DFT results

## cubic perovskite MgKF₃ in Pm3̄m
r2SCAN meta-GGA results
volume: 12.6 Å³/atom
measured: volume 12.67 Å³/atom (diffraction)

## zinc zirconium hydride (ZnZrH₆) in R3̄m, at 10 GPa
DFT (PBEsol) results
volume: 6.1 Å³/atom

## chromium nitride (CrN) in P6̄m2, -1.2% biaxial strain in the (11-20) plane
AM05 results
volume: 7.7 Å³/atom
measured: unstrained CrN (Fm-3m): volume 8.92 Å³/atom (diffraction)

## tetragonal VLaO₄, -1% biaxial strain in the (100) plane
PET-OMat-S (machine-learned potential) results
volume: 15.4 Å³/atom
measured: unstrained VLaO4 (P21/c): volume 13.91 Å³/atom (diffraction)

## Y₂GaBN₄ in Pm
PET-MAD-S 1.6 (machine-learned potential) results
volume: 12.1 Å³/atom

## cubic SnSrO₃ in Pm3̄m
DFT (PBE) results
volume: 13.9 Å³/atom
measured: SnSrO3 (Pnma): volume 13.13 Å³/atom (diffraction)

## Mn3TeO6 in R-3, -1% uniaxial strain along [11-20]
MACE-MPA-0 (machine-learned potential) results
volume: 12.7 Å³/atom
measured: unstrained Mn3TeO6 (R-3): volume 12.11 Å³/atom (293 K, diffraction)

## gold indium telluride (AuInTe₂) in P6̄m2
PBE+D4 results
volume: 34.2 Å³/atom

## zirconium nitride (Zr₃N₄) in I4̄3d
PET-MAD-S 1.6 (machine-learned potential) results
volume: 15.8 Å³/atom

## B2 AuZn in Pm-3m
DFT (PBEsol) results
volume: 15.2 Å³/atom
measured: volume 16.23 Å³/atom (diffraction)

## NaI in Fm-3m, +1% biaxial strain in the (111) plane
DFT (PBE) results
volume: 35.8 Å³/atom
measured: unstrained NaI (Fm-3m): volume 33.90 Å³/atom (diffraction)

## Bi₂O₂Se in I4/mmm
PBE+D3(BJ) results
volume: 18.8 Å³/atom
measured: volume 18.49 Å³/atom (diffraction)

## NaLiS2 in P63/mmc, +2.25% biaxial strain in the (0001) plane
SevenNet-l3i5+D3(BJ) (machine-learned potential) results
volume: 18.9 Å³/atom

## magnesium nickel oxide (MgNiO₂) in C2/m, +1.5% biaxial strain in the (001) plane
DFT (PBE) results
remark: doubtful
volume: 9.6 Å³/atom

## Na2InSn in F-43m
DFT (PBEsol) results
volume: 25.7 Å³/atom

## In₅N₄As in R3m
vdW-DF-cx results
volume: 18.2 Å³/atom

## sodium lanthanum tin oxide (NaLaSn₂O₆) in Fm3̄m, at 7.5 GPa
r2SCAN meta-GGA results
volume: 12.6 Å³/atom

## ordered Sn₀.₃Ge₀.₇ in R3m, +1.5% biaxial strain in the (0001) plane
PET-OMat-S (machine-learned potential) results
volume: 28.3 Å³/atom

## wurtzite AlAs in P63mc, -1% biaxial strain in the (10-10) plane
DFT (PBE) results
volume: 23.2 Å³/atom
measured: unstrained AlAs (F-43m): volume 22.67 Å³/atom (diffraction)

## barium manganese technetium oxide (Ba₂MnTcO₆) in I4/mmm
PBE+U results
volume: 13.9 Å³/atom

## Mo3SnS4Se4 in Pmm2
GFN1-xTB (tight binding) results
remark: doubtful: it relaxed to a cell whose proportions differ from the given one's by over 8%
volume: 19.1 Å³/atom

## MgO in F-43m
WC results
volume: 12.2 Å³/atom
measured: MgO (Fm-3m): volume 9.34 Å³/atom (296 K, diffraction)

## SiO2 in P6222, -2% uniaxial strain along [11-20]
non-SCC DFTB (tight binding) results
volume: 12.9 Å³/atom
measured: unstrained SiO2 (P6222): volume 13.23 Å³/atom (diffraction)

## ordered In₀.₅Ga₀.₅As₀.₅Sb₀.₅ in R3m, at 4 GPa
DFT (PBE) results
volume: 27.7 Å³/atom